First-principles data

At the DFT (PBEsol) level, Au4Cd3La (P4/mmm) (cell parameters taken from LaAu4Al3) shows a DOS within ~0.2 eV of EF of 0.466 states/eV per atom.
At the SevenNet-0 (machine-learned potential) level, Ta2MoWCo8 (P-4m2) shows a G_VRH of 63.87 GPa, a Hill-averaged Young's modulus of 175.3 GPa, a C11 of 322.4 GPa, a C12 of 169.3 GPa, a C13 of 196.2 GPa and a C33 of 294.2 GPa.
According to r2SCAN meta-GGA, AlPt2Ti (P4/mmm) (cell parameters taken from TiCu2Al) has a calculated VBM–CBM gap of 0.0 eV.
At the HSE06 hybrid DFT level, Br3IMgRb2 (Immm) (at 6 gigapascals) shows a maximum first-shell I–neighbour separation r_max of 2.661 Å and a dilatation ΔV/V of -19.58 %.
According to PET-OMat-S (machine-learned potential), Ge2PbSi (Amm2) has a G_VRH of 27.03 GPa, a Hill-averaged Young's modulus of 68.47 GPa, a VRH Poisson's ratio of 0.267, a polycrystalline P-wave velocity of 3.827 km s⁻¹, a transverse wave speed cT in a polycrystalline solid of 2.159 km s⁻¹ and a Debye temperature from elastic constants of 237.6 K.
At the DFT (PBEsol) level, LaOSe2Te (P4/nmm) (biaxial ε∥ = +0.75%, (001) plane) shows a DOS within ~0.2 eV of EF of 0.167 states/eV per atom, a strain energy Es of 1.319 meV per atom and an average in-plane stress (tensile positive) of 1.318 GPa.
According to PET-OMat-S (machine-learned potential), NaCoC4O4 (I-4m2) (remark: without LO-TO splitting) has a highest-frequency Γ mode without LO–TO splitting of 1993 1/cm.
At the r2SCAN meta-GGA level, C15 ZrCr2 (Fd-3m) shows a VRH Poisson's ratio of 0.377, a polycrystalline P-wave velocity of 5.989 km s⁻¹, a transverse wave speed cT in a polycrystalline solid of 2.658 km s⁻¹ and a Debye temperature from elastic constants of 363.1 K.
According to HSE06 hybrid DFT, alpha-cristobalite GeO2 (P41212) (biaxial ε∥ = +1.6%, (100) plane) has a calculated VBM–CBM gap of 5.5 eV. Measurements on unstrained GeO2 (rutile, P42/mnm) find a band gap of 4.68 eV (10 K, optical absorption).
According to PET-OMat-S (machine-learned potential), Cd2MgO5Zn2 (Cm) (remark: without LO-TO splitting) has a highest-frequency Γ mode without LO–TO splitting of 517 1/cm.
According to optB88-vdW, CrGeMn2S6 (R3) (+3% uniaxial strain parallel to [0001]) has a DOS within ~0.2 eV of EF of 0.485 states/eV per atom, a near-EF spin polarization of -86.42 % and a largest local spin magnetic moment μ_spin of 2.554 μ_B.
At the rev-vdW-DF2 level, MgSn3O4 (P4mm) (at 0.5 GPa) shows a volume of 17 Å³ per atom.